formula & symmetry & case & observed & method & formation energy [eV/atom] \\
\hline
Mo₂VS₄ & C2/m, #12 & - & - & DFT-r2SCAN & -1.0 \\
Nb₂I₆Cl & P-1, #2 & - & - & r2SCAN+D4 & -0.7 \\
NiYSb & P6₃mc, #186 & - & - & DFT-PBE & -0.9 \\
laurionite (PbOHCl) & - & - & formation enthalpy -110.1 kcal/mol (laurionite) & r2SCAN+rVV10 & -1.3 \\
IrNi₃Cs₄O₈ & C2/m, #12 & - & - & DFT-r2SCAN & -1.3 \\
CdKCl₃ & Pnma, #62 & - & formation enthalpy -844.7 kJ/mol, or -1.751 eV/atom (298 K, quoted from Glushko's handbook) & DFT-r2SCAN & -1.8 \\
Li2HfN2 & P63mc & - & - & DFT-r2SCAN & -1.2 \\
Mn2SiON2 & Cmc21 & - & - & r2SCAN+rVV10 & -1.3 \\
PbCsBr₃ & R-3m, #166 & - & - & HSEsol & -1.4 \\
AlZnLi₃S₄ & P2₁, #4 & - & - & r2SCANh & -1.4 \\
Zn₂Ba₃F₁₀ & I4/mmm, #139 & treated as non-magnetic & - & DFT-r2SCAN & -3.5 \\
AlLi₆Si & R-3m, #166 & - & - & DFT-PBE & -0.2 \\
Fe₂BaO₄ & Pc, #7 & - & - & r2SCAN+U & -2.1 \\
HfSr₂S₄ & I4/mmm, #139 & - & - & r2SCAN+rVV10 & -2.1 \\
CaZn(CO3)2 & R32 & - & - & DFT-r2SCAN & -2.0 \\
H₂Br₃ & P-1, #2 & - & - & r2SCAN+rVV10 & -0.2 \\
FeSeS & P21/c & - & - & DFT-r2SCAN & -0.4 \\
KRb₂CsS₄ & Pmm2, #25 & - & - & r2SCAN+rVV10 & -1.1 \\
Pb7Te6I2 & P-1 & - & - & DFT-PBEsol & -0.4 \\
NiLi₂As & P4/nmm, #129 & - & - & DFT-r2SCAN & -0.5 \\
Na2TcI6 & R-3 & - & - & r2SCAN+rVV10 & -0.8 \\
pyrite-type SiP2 & Pa-3 & - & - & DFT-PBE & -0.1 \\
Pt₂RuHf & P4/mmm, #123 & - & - & DFT-r2SCAN & -0.9 \\
2H-AlAuO₂ & P6₃/mmc, #194 & - & - & DFT-r2SCAN & -2.1 \\
Pt₃Mg₅Pr & Amm2, #38 & - & - & DFT-r2SCAN & -0.8 \\
Cr₂Tl₂O₇ & I4₁/a, #88 & - & - & r2SCAN+U & -1.5 \\
double perovskite ScNaCs₂Cl₆ & Fm-3m, #225 & - & - & DFT-r2SCAN & -2.4 \\
Be₃Co₄As & Im-3m, #229 & - & - & DFT-r2SCAN & -0.2 \\
Li4Mn2AgAs3 & Pmm2 & - & - & DFT-r2SCAN & -0.6 \\
SrCrTeO6 & C2/c & - & - & r2SCAN+U+rVV10 & -2.1 \\
In₂FeLi₃O₆ & C2/m, #12 & - & - & r2SCAN+U & -2.0 \\
IrRuLa₂C₄ & Pc, #7 & - & - & DFT-r2SCAN & -0.3 \\